We ran DFT-r2SCAN on SrMn4Bi3Te2 [P-6m2] (remark: the magnetic order is undecided) and found that its maximum local moment m_max is 4.38 Bohr magnetons, its net magnetization is 0.73 T, its modulus of the electron spin polarization P(E_F) is 38 % and its lowest energy among non-FM spin configurations, referenced to FM is 0.0 meV per magnetic atom. When CdNi4Y [F-43m] (compare: elements) is calculated with DFT-PBEsol, the electronic band gap from the PBE functional revised for solids (PBEsol) is 0.00 eV. When Sc2Mg3Si3O12 [I-42d] is calculated with DFT-r2SCAN, the D_calc is 3.46 g/cm^3, the formation energy with respect to competing phases is 26 meV atom⁻¹ and the atomization energy per atom is 6.32 eV atom⁻¹. We ran DFT-PBE on neodymium aluminate perovskite [R-3c] and found that its enthalpy of formation is -3.22 eV atom⁻¹. Experiment gives it a formation enthalpy of -1794.1 kJ/mol (perovskite, 298 K). We ran DFT-PBE on VPb2Cl6 [Fm-3m] and found that its average volume per atom is 24.3 Å3/atom. When ThZr2O6 [C2/c] is calculated with DFT-HSE06, the theoretical smallest direct gap is 6.03 eV. When Pd15P2 [R-3] is calculated with DFT-r2SCAN, the theoretical electronic band gap is 0.00 eV. When UMoC2 [Pnma] (pH: 7) is calculated with a Pourbaix diagram (r2SCAN, with tabulated energies of ions and oxides), the energy above the Pourbaix hull at pH = 7 and E = 0 V is 1.48 eV atom⁻¹, the proportion of atoms other than O and H forming aqueous or gaseous species at 0 V and pH 7 is 50 % and the volume of O-bearing solid corrosion products normalized to the volume of material consumed (pH 7, 0 V) is 1.5.